At the LDA level, the point defect v_Ge (q = 0) in TiSiGe in Fdd2 (periodic cell with 36 atoms) shows a density of states within about 0.4 eV of the Fermi level of 0.471 states/eV per atom.

At the HSE06 level, Ni₂KSe₂ in I4/mmm (remark: doubtful: it relaxed to a cell whose proportions differ from the given one's by over 8%) shows a volume of 20.6 Å³ per atom. Measurements on it find a volume of 20.49 Å³/atom (300 K, diffraction).

According to SG4, the TaTi(1 0 0) surface in P4/nmm (11.4-Å-thick slab) has a work function of 3.54 eV.

According to r²SCAN, the point defect K_La (next to 1 Bi, 3 Sb and 2 Te) in BiLa₆Sb₃Te₂ in P-1 (site fraction 1/18) has a lattice constant a of 4.653 Å, a lattice constant b of 9.309 Å, a lattice constant c of 10.41 Å, a mean distance from the doped site to its 6 nearest neighbours of 3.388 Å and a change in volume per atom of 1.105 %.

According to MACE-MPA-0 (machine-learned potential), the (100) surface of Rb2VCl3F in Immm (8.4 Å film) (remark: not the ground state) has a surface energy of 0.22 J/m².

According to r²SCAN, the point defect Cr_V in spinel VMg₂O₄ (site fraction 1/4) has a spin polarisation near the Fermi level of 99.95 %, a net spin moment of the cell of 5 μB and a largest spin moment on one atom of 1.657 μB.

At the GW (G₀W₀@PBEsol) level, a neutral Sn-on-Sr antisite in Sr2HfSnO6 in P21/c (40-atom cell) shows a calculated widest gap near the Fermi level of 5.226 eV and a calculated gap between filled and empty levels of 5.226 eV.

According to optB88-vdW, In₃Sc₂La in P4/mmm (remark: doubtful: it includes the strain energy of another functional's geometry) has a formation energy of -0.46 eV per atom.

According to HLE16, vanadium replacing Zr in a sheet of ZrS₂ (11.1% V doping) has a net spin moment of the cell of 1 μB and a largest spin moment on one atom of 1.788 μB.

At the HSE06 level, AgEuP in P6₃/mmc shows a density of states within about 0.4 eV of the Fermi level of 0.042 states/eV per atom, a spin polarisation near the Fermi level of 91.28 % and a largest spin moment on one atom of 6.957 μB.

At the r²SCAN level, Pt₉Mn₂W in P4/mmm shows a density of states within about 0.4 eV of the Fermi level of 0.650 states/eV per atom, a spin polarisation near the Fermi level of 19.44 % and a largest spin moment on one atom of 4.166 μB.

According to HISS, the (101) surface of Ta2Ge in I4/mcm (4.0 Å film) has a calculated band gap of 0.00 eV. In the lab, bulk Ta2Ge (phase not stated) shows a band gap of 0 eV (a metal, no gap).